DFT results

1. BiSe2 (space group C2/m): r2SCAN+rVV10 bulk elastic modulus 32 GPa
2. YNaS$_{2}$ (space group R$\bar{3}$m): hybrid DFT (HSE06) computed E$_{g}$ (direct) 4.18 eV
3. Ca3ZnO (space group Pm-3m), (100) surface: DFT (r2SCAN) surface energy 0.63 J m-2
4. grossite (Al$_{4}$CaO$_{7}$), (100) facet: DFT (r2SCAN) surface energy 0.93 J m-2
5. chalcopyrite-type CuPN$_{2}$, (102) facet: r2SCAN+rVV10 surface energy 1.93 J m-2
6. Fe$_{4}$CdMgO$_{8}$ (space group R3m): r2SCAN+U bulk elastic modulus 172 GPa
7. CrCu$_{6}$O$_{8}$ (space group Fm$\bar{3}$m): DFT (r2SCAN) E$_{f}$ -0.95 eV/atom
8. Ni3Sn4 (space group C2/m), (112) surface, no spin: DFT-PBEsol surface energy 1.17 J m-2
9. K2NiF4-type TiSr$_{2}$O$_{4}$: G0W0 with the Bethe-Salpeter equation (from r2SCAN) (remark: estimated for the indirect exciton, with the direct one at 3.87 eV) computed optical gap E$_{opt}$ from G_0W_0 plus the Bethe-Salpeter equation 3.58 eV; vs experimental value: band gap = 3.52 eV (powder, 295 K, diffuse reflectance)
10. Nb$_{2}$TiC$_{2}$ (space group C2/c): isotropic Eliashberg theory in r2SCAN r2SCAN-based critical temperature within the isotropic Migdal–Eliashberg formalism 5.4 K
11. MgAl2S4 (space group Fd-3m): DFT (r2SCAN) total magnetic moment per atom 0.00 Bohr magnetons per atom
12. Ba3FeSbO7 (space group Cmcm): DFT (r2SCAN) G 57 GPa, E 146 GPa